ordered Cd0.5Hg0.5Se (No. 31) by GGA-PBEsol -> shear modulus (Hill average) 14.48 GPa, Young's modulus (Hill average) 39.73 GPa, Poisson's ratio (Hill average) 0.372, longitudinal speed of sound in a polycrystal 3.224 km/s, transverse speed of sound in a polycrystal 1.455 km/s, elastic Debye temperature 159.8 K
Bi2Te3 (bismuth telluride) (No. 166) by PET-MAD-S 1.6+D3(BJ) (machine-learned potential) -> shear modulus (Hill average) 15.73 GPa, Young's modulus (Hill average) 39.79 GPa, elastic constant C11 56.44 GPa, elastic constant C12 16.78 GPa, elastic constant C13 19.09 GPa, elastic constant C33 36.05 GPa; vs expt.: shear modulus = 18 GPa (polycrystal, 300 K, resonant ultrasound), Young's modulus = 47 GPa (polycrystal, 300 K, resonant ultrasound), C11 = 68.5 GPa (280 K, ultrasound), C12 = 21.77 GPa (single crystal, 300 K), C13 = 27.04 GPa (single crystal, 300 K, sound velocity), C33 = 47.68 GPa (single crystal, 300 K)
Sn2GeSeTe2 (P-3m1) by PET-OMat-S (machine-learned potential) -> shear modulus (Hill average) 23.58 GPa, Young's modulus (Hill average) 59.73 GPa, elastic constant C11 72.94 GPa, elastic constant C12 20.21 GPa, elastic constant C13 34.61 GPa, elastic constant C33 58.63 GPa
Fe3PdNi2 (C2/m) by EAM (force field) -> shear modulus (Hill average) 44.62 GPa, Young's modulus (Hill average) 121.7 GPa, Poisson's ratio (Hill average) 0.363, longitudinal speed of sound in a polycrystal 4.801 km/s, transverse speed of sound in a polycrystal 2.224 km/s, elastic Debye temperature 325.7 K
InBNP (P3m1) by MACE-MPA-0 (machine-learned potential) -> shear modulus (Hill average) 38.61 GPa, Young's modulus (Hill average) 99.10 GPa, elastic constant C11 125.2 GPa, elastic constant C12 36.42 GPa, elastic constant C13 47.35 GPa, elastic constant C33 190.2 GPa
Zr5C2N3 (No. 12) by SevenNet-0 (machine-learned potential) -> shear modulus (Hill average) 119.9 GPa, Young's modulus (Hill average) 306.9 GPa, Poisson's ratio (Hill average) 0.280, longitudinal speed of sound in a polycrystal 7.562 km/s, transverse speed of sound in a polycrystal 4.183 km/s, elastic Debye temperature 595.5 K
ZnCa4O5 (No. 87) by rigid-ion Morse (force field) -> shear modulus (Hill average) 69.81 GPa, Young's modulus (Hill average) 176.5 GPa, elastic constant C11 245.7 GPa, elastic constant C12 78.32 GPa, elastic constant C13 52.42 GPa, elastic constant C33 263.2 GPa
ScYTa2O8 (C2) by SevenNet-l3i5+D3(BJ) (machine-learned potential) -> shear modulus (Hill average) 65.17 GPa, Young's modulus (Hill average) 172.0 GPa
Pt (Fm-3m) by PET-OMat-S (machine-learned potential) -> shear modulus (Hill average) 46.08 GPa, Young's modulus (Hill average) 130.2 GPa, elastic constant C11 277.2 GPa, elastic constant C12 237.2 GPa, elastic constant C44 79.71 GPa; vs expt.: shear modulus = 60.9 GPa (annealed), Young's modulus = 165 GPa (fcc, 298 K, annealed), C11 = 347 GPa (cubic, single crystal, 298 K), C12 = 251 GPa (fcc), C44 = 73.4 GPa (single crystal, 300 K, inelastic X-ray scattering)
PdNaSi2 (No. 63) by PET-OMat-S (machine-learned potential) -> shear modulus (Hill average) 16.76 GPa, Young's modulus (Hill average) 46.24 GPa, Poisson's ratio (Hill average) 0.380, longitudinal speed of sound in a polycrystal 4.550 km/s, transverse speed of sound in a polycrystal 2.005 km/s, elastic Debye temperature 254.9 K
GaY2BAs4 (Pm) by PET-MAD-S 1.6 (machine-learned potential) -> shear modulus (Hill average) 40.77 GPa, Young's modulus (Hill average) 103.1 GPa, Poisson's ratio (Hill average) 0.264, longitudinal speed of sound in a polycrystal 4.962 km/s, transverse speed of sound in a polycrystal 2.809 km/s, elastic Debye temperature 329.8 K
Pt3Co3FeMn (No. 99) by PET-OMat-S (machine-learned potential) -> shear modulus (Hill average) 77.24 GPa, Young's modulus (Hill average) 200.2 GPa, elastic constant C11 229.1 GPa, elastic constant C12 118.9 GPa, elastic constant C13 140.3 GPa, elastic constant C33 213.1 GPa